As measured, Se (P3121) at ambient pressure has a band gap of 1.8 eV (0 K). When Se (C2/m) (at 3 GPa) is calculated with HSE06+D3(BJ), the computed band gap is 0.00 eV.

When Ti3GaN2 (P63/mmc) is calculated with SevenNet-l3i5 (machine-learned potential), the bulk modulus is 216 GPa.

When V2W3C2N3 (P-6m2) is calculated with r2SCAN, the volume is 9.7 Å³/atom.

Measurements on unstrained TeO2 (P41212) find a static permittivity of 23.4 (single crystal, 298 K). We ran PBEsol on TeO2 (C2) ((100) biaxial strain, ε∥ = +3%, ε⊥ = 0) (remark: doubtful: it relaxed to a cell whose proportions differ from the given one's by over 8%) and found that its static dielectric constant is 23.4.

When Ca2AuZn3 (Cm) is calculated with PBEsol, the bulk modulus is 59 GPa.

We ran LAK on CrIr3 (Pm-3m) (biaxially strained by +0.75% in the (110) plane) and found that its net magnetic moment is 0.33 μB/atom.

When Sr4Te3 (R-3m) ([11-20] axis strained uniaxially by +1%) is calculated with r2SCAN (remark: without LO-TO splitting), the highest zone-center phonon frequency is 150 cm-1.

Measurements on SeO2 (P42/mbc) find a volume of 14.58 Å³/atom (139 K, diffraction). We ran LDA on SeO2 (Aea2) and found that its volume is 12.6 Å³/atom.

We ran WC on Cr3Si-type Mo3Al and found that its volume is 15.1 Å³/atom.

When Y2CuAu (Fm-3m) is calculated with LAK, the density of states within about 0.2 eV of the Fermi level is 0.532 states/eV per atom and the mean Fermi velocity is 5.127 10⁵ m/s.

We ran SOGGA on Sn3As2SeS5 (P1) (biaxially strained by +1% in the (010) plane) and found that its volume is 24.5 Å³/atom.

When Ge4C (R3m) (biaxially strained by +1% in the (0001) plane) is calculated with r2SCAN, the computed band gap is 0.00 eV.

We ran MS-B86bl on TiMoSiC3 (P3m1) and found that its formation energy is 0.12 eV/atom.

When anticotunnite Li2O (biaxially strained by +2.4% in the (001) plane) is calculated with vdW-DF3-opt1, the energy relative to the unstrained cell is 4.695 meV/atom and the mean in-plane stress, positive in tension is 3.999 GPa.

We ran r2SCAN on Rh3Cu2In (P4/mmm) (on the lattice of Rh3Zn2In) and found that its resistivity times mean free path, ρλ (mean over directions) is 10.72 10⁻¹⁶ Ω m², its resistivity times mean free path, ρλ (in the basal plane) is 9.738 10⁻¹⁶ Ω m² and its resistivity times mean free path, ρλ (along c) is 13.41 10⁻¹⁶ Ω m².

When MnHgCl2 (C2/m) (biaxially strained by +0.8% in the (010) plane) is calculated with r2SCAN, the volume is 27.5 Å³/atom.

As measured, unstrained TmBi2O4Br (P4/mmm) has a volume of 16.95 Å³/atom (diffraction). We ran PBEsol+U on TmBi2O4Br (P4/mmm) (biaxially strained by +0.75% in the (001) plane) and found that its volume is 16.9 Å³/atom.

When Rb5NaH6 (P-62m) is calculated with PBEsol, the hole mass (harmonic mean over directions) is 2.256 m_e, the highest zone-centre vibration of the computed cell is 799.6 cm⁻¹, the energy of mixing from NaH and RbH in the P63/mmc structure is 25.3 meV/atom, the shear modulus (Hill average) is 3.51 GPa, the Young's modulus (Hill average) is 9.68 GPa and the Poisson's ratio (Hill average) is 0.379.

We ran HSE06 on SnSi3 (Cmcm) (biaxially strained by -1% in the (001) plane) and found that its density of states within about 0.2 eV of the Fermi level is 0.053 states/eV per atom.

We ran HSE06 on HfZr2SiC4 (P3m1) ((11-20) biaxial strain, ε∥ = +1.5%, ε⊥ = 0) and found that its computed band gap is 1.37 eV.

We ran PBEsol on Sn3PtO8 (Immm) and found that its volume is 11.9 Å³/atom.

We ran PBEsol on HfPdNiGa (F-43m) and found that its formation energy is -0.63 eV/atom.

We ran LDA on NbRu5 (Cmmm) and found that its density of states within about 0.4 eV of the Fermi level is 1.050 states/eV per atom.

When KCs2BP2 (I4/mmm) is calculated with PBEsol (remark: doubtful), the mean electron effective mass is 0.97 m_e.